First-principles data

Ca3Bi2Se6 (R-3m) / r2SCAN+rVV10 / V/N: 27.4 Å3/atom
ZrAgAl (P-6m2), -0.75% uniaxial strain along [0001] / LAK / V/N: 19.4 Å3/atom
CaMg2CdO4 (Cmmm, no. 65), (001) plane strained biaxially by -1.5% / PET-OMat-S (machine-learned potential) / V/N: 11.9 Å3/atom
B2 nickel monoaluminide (Pm-3m, no. 221) / BEEF-vdW / V/N: 12.2 Å3/atom; vs lab value: volume = 11.96 Å³/atom (diffraction)